Experimentally, MgSe (F-43m) has a band gap of 4.05 eV (zinc blende, 300 K).
Q: What does GW (G₀W₀@PBE) give for zinc blende MgSe in F-43m, No. 216?
A: The calculated band gap is 4.06 eV.

Task: estimate the PBE result for a 2D slab of ZrSn3S8 (uniaxially strained in-plane by -0.75%, normal to a shortest lattice vector).
Answer: lattice constant a 3.692 Å, b-axis length 12.76 Å, mean NN distance 2.582 Å, geometric thickness (center to center of the outermost atoms) 3.022 Å, minimum first-shell coordination distance d_min of Zr 2.572 Å and longest center-to-vertex distance in the Zr coordination polyhedron 2.615 Å

Q: What does PBEsol give for AlGa3O6 in Cm?
A: The electron effective mass is 0.27 m₀.

In the lab, PtS2 (P-3m1) shows a volume of 18.26 Å³/atom (diffraction).
Q: What does r2SCAN+rVV10 give for PtS2 in P-3m1, No. 164 (remark: doubtful: it relaxed to a cell whose proportions differ from the given one's by over 8%)?
A: The volume is 18.7 Å^3/atom.

Q: What does mBJ give for CoRh2O4 in Fd-3m?
A: The magnetization M is 0.00 μB per atom.

Task: estimate the PBEsol result for FeCoSb4 in P2/m, No. 10.
Answer: density of states at the Fermi level 0.430 states/eV per atom, spin polarisation near the Fermi level 13.08 % and max. atomic spin moment ms 0.578 Bohr magnetons

Q: What does PET-OMat-S (machine-learned potential) give for TaNbGa6 in P4/mmm, No. 123 (biaxially strained by +3% in the (001) plane)?
A: The strain energy Es is 24.52 meV per atom and the ⟨σ∥⟩ (tension positive) is 7.561 GPa.

Q: What does PBEsol give for SnCdSe2 in P4/mmm?
A: The formation energy per atom is -0.45 eV atom⁻¹.

Task: estimate the optB88-vdW result for brucite-type H2CoO2 (biaxially strained by +0.8% in the (0001) plane).
Answer: magnetization M 0.60 μB per atom

Experimentally, BaAg5 (P6/mmm) has a volume of 21.94 Å³/atom (diffraction).
Task: estimate the MACE-MPA-0 (machine-learned potential) result for BaAg5 in P6/mmm, No. 191.
Answer: volume 24.7 Å^3/atom

Q: What does PBE+U give for K4MgFe3F12 in Cmmm, No. 65?
A: The volume is 14.4 Å^3/atom.

Task: estimate the PET-OMAD-S+D3(BJ) (machine-learned potential) result for YGaAl2N4 in P-42m, No. 111.
Answer: minimum optical phonon frequency ω_min at the Γ point (imaginary modes negative) 143.5 cm^-1